Calculated properties

MgZnTaN3 (Cc, monoclinic) by a hybrid's calculation of manganese's light (HSE06 ΔSCF on r2SCAN+U's structure, scaled to measurement) => Eem(Mn²⁺) 1.46 eV
ScNbFe3Ni (R3m) by r2SCAN meta-GGA => volume 13.8 Å^3/atom